Crystal & Space group & Case & Method & Remark & Result & experiment \\
\hline
AlCrF$_6$ & Fm$\bar{3}$m & - & SCAN & - & magnetic moment 0.38 μB/atom & - \\
Ga$_4$ScY$_3$O$_{12}$ & Pm & on the lattice of Y3ScAl4O12 & r2SCAN & - & calculated bandgap 5.53 eV & - \\
GeSe & P6$_3$/mmc & at 2 GPa & r²SCAN+rVV10 & - & V/N 21.7 Å3/atom & GeSe (Pnma) at ambient pressure: volume = 22.91 Å³/atom (diffraction) \\
SiBiS & C2/m & - & r²SCAN+rVV10 & doubtful: the k-mesh, or the interpolation on it, may be too coarse & electronic DOS in a window of about ±0.2 eV centered on the Fermi energy 0.104 states/eV per atom & - \\
Sn$_2$Cd$_2$Sb$_3$P & C2 & - & LDA & doubtful: it includes the strain energy of another functional's geometry & formation enthalpy 0.00 eV per atom & - \\
Pt$_8$Rh & I4/mmm & -1.5% uniaxial strain along [001] & r2SCAN & - & V/N 15.1 Å3/atom & - \\
Sn$_3$In & I$\bar{4}$2d & - & r2SCAN & - & calculated density 7.140 g/cm3; average nearest-neighbor distance 3.029 Å; unit cell dimension a 8.309 Å; cell length c 6.346 Å; mean bond length between the In site and its 6 nearest neighbours 3.105 Å & - \\
PdCs$_2$F$_3$I & Amm2 & - & PBEsol & - & formation enthalpy -1.92 eV per atom & - \\
Ag$_2$NiY$_3$ & P4/mmm & - & r²SCAN+SOC & - & electronic DOS in a window of about ±0.2 eV centered on the Fermi energy 0.733 states/eV per atom & - \\
KNaNb2O6 & Amm2 & - & PBEsol & - & G$_{VRH}$ 59.38 GPa; aggregate Young's modulus Y (VRH) 157.0 GPa; Voigt-Reuss-Hill Poisson ratio ν$_{VRH}$ 0.322; polycrystalline longitudinal sound velocity 7.064 km s⁻¹; transverse sound velocity v$_t$ of the polycrystalline aggregate 3.617 km s⁻¹ & K0.5Na0.5NbO3 (alloy, Amm2): Young's modulus = 102 GPa (298 K, poled ceramic, constant field); KNaNb2O6 (alloy, Amm2): shear modulus = 45.47 GPa (98% dense, resonant ultrasound spectroscopy) \\
Cu$_2$Ag$_2$O$_3$ & I4$_1$/amd & at 3 GPa & HSE06 & doubtful & highest spin moment of any atom 0.690 μB & - \\
GaInCuAgSe$_4$ & I$\bar{4}$ & +3% biaxial strain in the (100) plane, other dimensions held & PBEsol & - & strain-induced change in total energy 16.25 meV atom⁻¹; half-trace of the in-plane stress tensor (compression negative) 3.462 GPa & - \\
α-cristobalite GeO$_2$ & - & +2.4% biaxial strain in the (100) plane, other dimensions held & PBEsol & - & hole effective mass m$_h$* harmonically averaged over directions 2.937 m₀; strain-induced change in total energy 1.682 meV atom⁻¹; half-trace of the in-plane stress tensor (compression negative) 1.113 GPa & - \\
CdPb$_3$Se$_4$ & Amm2 & at 4 GPa & r²SCAN+rVV10 & - & longest Se bond length in the first coordination shell 3.092 Å; ΔV/V$_0$ -8.088 % & - \\
W$_3$TaC$_2$N$_2$ & Cm & -1.6% uniaxial strain along [001] & PET-MAD-S 1.6 (machine-learned potential) & - & strain-induced change in total energy 4.328 meV atom⁻¹; uniaxial stress σ (positive in tension) -8.245 GPa & - \\
SnCdSeTe & I$\bar{4}$m2 & - & PBEsol & - & formation enthalpy -0.34 eV per atom & - \\
Ni4Co4Si3Ge & Pm & - & HSE06 & doubtful: it includes the strain energy of another functional's geometry & formation enthalpy -0.20 eV per atom & - \\
delta-WN & P-6m2 & - & MACE-MPA-0 (machine-learned potential) & - & V/N 9.8 Å3/atom & volume = 10.23 Å³/atom (diffraction) \\
GaAlAu$_2$Se$_4$ & I222 & on the lattice of Au2AlGaS4 & BEEF-vdW & doubtful: it relaxed to a cell whose proportions differ from the given one's by over 8% & calculated direct gap E$_g$,dir 0.951 eV & - \\
HfZrTiO6 & P3m1 & - & r²SCAN+rVV10 & doubtful: it includes the strain energy of another functional's geometry & formation enthalpy -3.61 eV per atom & - \\
SnTa$_3$ & Pm$\bar{3}$n & +3% uniaxial strain along [111] & LDA & - & electronic DOS in a window of about ±0.2 eV centered on the Fermi energy 1.035 states/eV per atom; strain-induced change in total energy 2.157 meV atom⁻¹; uniaxial stress σ (positive in tension) 1.623 GPa & - \\
MnMg$_6$O$_8$ & Fm$\bar{3}$m & - & HSE06 & - & highest spin moment of any atom 2.978 μB & - \\
PtTi & R$\bar{3}$m & - & PBEsol & - & electronic DOS in a window of about ±0.2 eV centered on the Fermi energy 1.339 states/eV per atom; Fermi velocity averaged over the Fermi surface 3.529 10⁵ m/s; energy per atom referenced to the Pmma structure 366.0 meV atom⁻¹ & - \\
AlCo$_2$Ta$_2$ & P4/mbm & +3% biaxial strain in the (001) plane & LDA & - & V/N 14.1 Å3/atom & - \\